Computed values

According to rVV10, LuSnPBr in R3m (+0.75% uniaxial strain along [0001]) has a mean atomic volume of 28.2 Å3/atom. At the GGA-PBEsol level, In2AlP2As in P3m1 (on the lattice of In2GaP2As) shows an elastic stiffness c33 of 130.7 GPa, an elastic stiffness c44 of 28.55 GPa, a νH of 0.290, a longitudinal wave velocity of the polycrystalline aggregate of 5.030 km/s, a speed of sound (shear waves, polycrystal) of 2.734 km/s and a Debye temperature ΘD from the average sound velocity of 312.6 K. At the GW (G0W0 from PBEsol) level, tausonite (STO) (+1.2% axial strain in the [111] direction) shows a calculated band gap of 3.33 eV. Measurements on unstrained SrTiO3 (perovskite, Pm-3m) find a band gap of 3.25 eV (ellipsometry). According to r2SCAN+rVV10, tetragonal ordered Si0.25Ge0.75 in #115 has a shear modulus (VRH average) of 59.59 GPa, a polycrystalline Young's modulus (Hill) of 143.3 GPa, an elastic stiffness c11 of 168.3 GPa, an elastic stiffness c12 of 22.57 GPa and an elastic stiffness c13 of 50.60 GPa. At the PET-OMat-S+D3(BJ) (machine-learned potential) level, InAlSb2 in R3m shows a shear modulus (VRH average) of 20.01 GPa, a polycrystalline Young's modulus (Hill) of 52.24 GPa, a structural energy difference relative to the P3m1 form of -0.37 meV atom⁻¹, a νH of 0.305, a HV (empirical estimate) of 3.022 GPa and a longitudinal wave velocity of the polycrystalline aggregate of 3.778 km/s. At the GGA-PBEsol level, α-rhombohedral boron (-3% axial strain in the [1-100] direction) shows a lattice constant a of 4.781 angstrom, a lattice parameter c of 12.53 angstrom, a mass per unit volume of 2.555 g/cm3, a mean NN distance of 1.711 angstrom, a shortest B nearest-neighbour distance of 1.663 angstrom and a d_max from B to its first coordination shell of 2.042 angstrom. In the lab, unstrained B (phase not stated) shows a density of 2.35 g/cm³ (298 K). In the lab, unstrained B (α-rhombohedral, R-3m) shows a = 4.908, c = 12.567 Å (hexagonal cell). According to GGA-PBE, rhombohedral Cu3TeS3Cl in #160 ((10-10) in-plane biaxial strain of -2.4%, no out-of-plane cell relaxation) has a minimum optical phonon frequency ω_min at the Γ point (imaginary modes negative) of 47.50 cm⁻¹. According to MACE-MPA-0 (machine-learned potential), trigonal NbWCrN3 in #156 (remark: not the ground state) has a minimum optical phonon frequency ω_min at the Γ point (imaginary modes negative) of 104.1 cm⁻¹.